Sc2PtCu2 (I4/mmm), -0.8% uniaxial strain along [110] / PET-OMat-S (machine-learned potential) / volume 16.3 A^3/atom
MnNi7 (P-6m2) / HSE06 hybrid DFT (remark: doubtful) / volume 11.5 A^3/atom
NaRhF6 (R-3), under biaxial strain of +1% in the (0001) plane / r2SCAN meta-GGA / c lattice constant 14.55 Å / average nearest-neighbour interatomic distance 1.922 Å / d_min(Na–first shell) 2.268 Å / maximum first-shell bond length around sodium 2.268 Å / ε⊥ (normal to the (0001) plane) -0.760 % [measured: unstrained NaRhF6 (R-3): a = 5.24, c = 14.62 Å (powder XRD)]
C6H16O14 (P-1), at 1 GPa / evGW0@r2SCAN / computed band gap Eg 8.26 eV
CTe2 (Pbcn) / DD-r2SCANH / computed minimum direct band gap 1.931 eV
CsLiO2 (C2/c) / r2SCAN meta-GGA / computed band gap Eg 2.98 eV
MoAs (P63/mmc) / r2SCAN meta-GGA / density of states within about 0.4 eV of the Fermi energy 0.469 states/eV per atom / G_VRH 122.0 GPa / Young's modulus (Voigt–Reuss–Hill average) 302.0 GPa / νH 0.238 / polycrystalline P-wave velocity 6.359 km/s / transverse wave speed cT in a polycrystalline solid 3.728 km/s
Rh3Ni7 (C2/m) / MACE-MPA-0 (machine-learned potential) / volume 12.1 A^3/atom
HfNbMnFe (F-43m) / SG4 / volume 14.3 A^3/atom
Ag3CuSe2 (R32) / DFT (PBEsol) / density of states within about 0.2 eV of the Fermi energy 0.052 states/eV per atom
Sr2Sn3O8 (C2/m) / GW (G₀W₀@PBEsol) / computed band gap Eg 4.16 eV
Bi2O2Te (I4/mmm) / HSE06 hybrid DFT / volume 20.0 A^3/atom
InGaAl2BP5 (Cm) / B1WC / computed band gap Eg 1.47 eV
Y4BiTe3 (P2/c) / EV93 / density of states within about 0.4 eV of the Fermi energy 0.529 states/eV per atom
Ca2MgO3 (Immm) / r2SCAN meta-GGA / lattice parameter a 3.237 Å / b-axis lattice constant 4.675 Å / c lattice constant 9.793 Å / theoretical density 3.417 g cm⁻³ / average nearest-neighbour interatomic distance 2.243 Å
Ti3SiO (Cmcm) / DFT (PBEsol) / density of states within about 0.2 eV of the Fermi energy 0.483 states/eV per atom